DFT results

In2SbBi in No. 11 (+0.8% (001) biaxial strain) was studied in DFT-PBEsol, where its lattice parameter a equals 4.905 angstrom, its length of lattice vector b equals 4.870 angstrom, its unit cell dimension c equals 9.602 angstrom, its mass density equals 8.116 g cm⁻³, its ⟨dNN⟩ equals 3.037 angstrom and its shortest Bi nearest-neighbour distance equals 3.091 angstrom.
Within DFT-PBEsol, ScAl2BN4 in No. 156 is found to have a calculated band-gap energy of 2.3 eV.
molybdenum tin sulfide (MoSn3S8) in No. 166 was studied in DFT-r2SCAN, where its lattice parameter a equals 7.395 angstrom, its unit cell dimension c equals 17.68 angstrom, its mass density equals 4.215 g cm⁻³, its ⟨dNN⟩ equals 2.499 angstrom, its shortest Sn nearest-neighbour distance equals 2.587 angstrom and its distance from Sn to its farthest first-shell neighbor equals 2.598 angstrom.
Within DFT-PBE, KAg2PS4 in No. 121 is found to have a mass density of 3.668 g cm⁻³, a ⟨dNN⟩ of 2.345 angstrom, a lattice parameter a of 6.613 angstrom, a unit cell dimension c of 8.571 angstrom and an average distance from the P site to its 4 nearest neighbors of 2.069 angstrom. In experiments on KAg2PS4 (I-42m), a = 6.598, c = 8.155 Å (single crystal, 293 K, single-crystal X-ray diffraction).
NiCo2SiGe in No. 156 (sheared by +6.75% between the [11-20] and [0001] axes) was studied in revTPSS, where its average DOS within approximately ±0.2 eV of the Fermi level equals 0.743 states/eV per atom.
Within DFT-PBEsol, PtIn4 in Im-3m is found to have a ⟨ρλ⟩ (orientational average) of 9.038 10⁻¹⁶ Ω m², a Voigt-Reuss-Hill Poisson ratio ν_VRH of 0.302, an aggregate compressional wave velocity VP of 3.581 km/s, a speed of sound (shear waves, polycrystal) of 1.907 km/s and a Debye temperature from elastic constants of 217.7 K.
Within WC, L12 Ag3Mg is found to have a mean atomic volume of 17 A^3/atom. As measured, Ag3Mg (Pm-3m) has a volume of 17.34 Å³/atom (diffraction).
pyrite-type silicon(IV) oxide in No. 205 was studied in HSEsol, where its calculated band-gap energy equals 6.3 eV. In experiments on SiO2 (quartz, P3121), the band gap is 9.0 eV (approximate).
Within DFT-PBEsol, TiSO5 in No. 62 (-1.6% (001) biaxial strain) is found to have a lattice parameter a of 10.93 angstrom, a length of lattice vector b of 5.171 angstrom, a unit cell dimension c of 6.689 angstrom, a mass density of 2.809 g cm⁻³, a ⟨dNN⟩ of 1.557 angstrom and a shortest S nearest-neighbour distance of 1.461 angstrom. In experiments on TiSO5 (Pnma), a = 10.953, b = 5.152, c = 6.426 Å (298 K, diffraction, on the paper's own axes). In experiments on unstrained TiSO5 (phase not stated), the density is 2.96 g/cm³.
silver tantalum niobium oxide (Ag2TaNbO6) in No. 148 was studied in DFT-PBEsol, where its reciprocal of the direction-averaged inverse hole effective mass equals 1.722 mₑ.
Within DFT-PBE, scandium(III) nitride in No. 186 (fixed GaN cell) is found to have an average high-frequency dielectric constant of 6.847, a long-wavelength refractive index n∞ averaged over polarisation directions of 2.617 and a refractive index difference ne − no of 0.051. Experimentally, ScN (Fm-3m) has an electronic permittivity of 8.3 (film, spectroscopic ellipsometry). Experimentally, unstrained ScN (Fm-3m) has a refractive index of 2.46.
Within DFT-PBEsol, intermetallic NiFe2 in No. 225 is found to have a lowest Γ-point phonon frequency excluding acoustic modes (imaginary reported as negative) of 197.0 cm⁻¹.